Calculated properties

MACE-MPA-0 (machine-learned potential) run on ordered Sn0.5Ge0.5Se, nanosheet, uniaxial strain of +2% parallel to the shortest primitive vector, no Poisson relaxation finished: energy relative to the unstrained cell = 2.177 meV/atom, uniaxial stress, positive in tension = 0.755 N/m
r2SCAN meta-GGA run on sodium copper vanadium oxide NaCuVO4 (space group P4_322) finished: largest spin moment on one atom = 0.650 μB
rSCAN run on ordered InP0.5As0.5 (space group P-4m2) finished: volume = 27 Å³ per atom
DFT (PBE) run on WMoN2 (space group P3m1), +1.5% biaxial strain in the (0001) plane finished: density of states within about 0.4 eV of the Fermi level = 0.394 states/eV per atom, mean in-plane stress, positive in tension = 8.227 GPa
DFT (PBE) run on Zn3SSeTe (space group P3m1) finished: mean electron mass = 0.09 electron masses
DFT (PBEsol) run on Hf3ZrN4 (space group C2/m) finished: energy of formation = -2.0 eV per atom
rev-vdW-DF2 run on ordered PdSe1.5S0.5 (space group P2_1), +1% uniaxial strain parallel to [010] finished: volume = 21 Å³ per atom
RPBE run on CuZnO2 (space group P3m1) finished: lowest optical phonon at the zone centre (negative if imaginary) = 81.37 cm⁻¹
DFT (PBEsol) run on intermetallic CrFePtNi (space group Pmm2) finished: density of states within about 0.4 eV of the Fermi level = 0.959 states/eV per atom, largest spin moment on one atom = 2.453 μB
DFT-LDA run on alpha-quartz SiO2 (space group P3221) finished: theoretical smallest direct gap = 5.913 eV [experiment: SiO2 (P42/mnm): optical gap = 8.75 eV (single crystal, 290 K, optical absorption threshold)]
DFT-LDA run on indium gallium aluminum oxide InGaAl2O6 (space group Cm), under biaxial strain of +0.5% in the (001) plane finished: hole mass (harmonic mean over directions) = 0.996 m_e, energy relative to the unstrained cell = 0.153 meV/atom, mean in-plane stress, positive in tension = 0.798 GPa
DFT (PBEsol) run on Mg2Zn2SeTe3 (space group Pm) finished: lattice constant a = 7.468 Å, lattice constant b = 4.326 Å, lattice constant c = 7.585 Å, density = 4.596 g/cm³, mean distance to the nearest neighbour = 2.604 Å, β of the conventional cell = 109.0 °
PBE+D3(BJ) run on AgSbPCl (space group Amm2) finished: density of states within about 0.2 eV of the Fermi level = 0.194 states/eV per atom
DFT (PBEsol) run on Mg3In2O5F2 (space group I4/mmm) finished: volume = 13 Å³ per atom
DFT-LDA run on In3P2Sb (space group P3m1), (0001)-plane biaxial strain: +2%, cell clamped out of plane finished: energy relative to the unstrained cell = 9.530 meV/atom, mean in-plane stress, positive in tension = 2.615 GPa
DFT (PBEsol) run on CuAl3 (space group C2/m) finished: energy of formation = -0.1 eV per atom
DFT (PBEsol) run on HfGeSi2O8 (space group P3m1) finished: energy of formation = -2.6 eV per atom
DFT (PBE) run on lead zirconium titanium oxide Pb2ZrTiO6 (space group P4/mmm) (remark: doubtful: it includes the strain energy of another functional's geometry) finished: energy of formation = -2.3 eV per atom
DFT (PBEsol) run on CaF2-type CoSi2 finished: elastic constant C44 = 93.74 GPa [experiment: C44 = 84 GPa (single crystal, 298 K, ultrasonic)]
DFT (PBEsol) run on In3Al3NSb5 (space group Pm) finished: volume = 27 Å³ per atom
DFT (PBEsol) run on PtSeTe (space group P3m1), +1.2% uniaxial strain parallel to [11-20] finished: volume = 22 Å³ per atom
CHGNet 0.3.0 (machine-learned potential) run on magnesium cadmium mercury oxide Mg2CdHg3O6 (space group R3), under biaxial strain of +2% in the (0001) plane finished: volume = 16 Å³ per atom
r2SCAN+rVV10 run on platinum cadmium aluminum arsenide Pt3Cd3AlAs (space group Pmm2) finished: density of states within about 0.2 eV of the Fermi level = 0.268 states/eV per atom
HSE06 hybrid DFT run on lithium copper chloride LiCuCl2 (space group R-3m) finished: theoretical band gap = 4.0 eV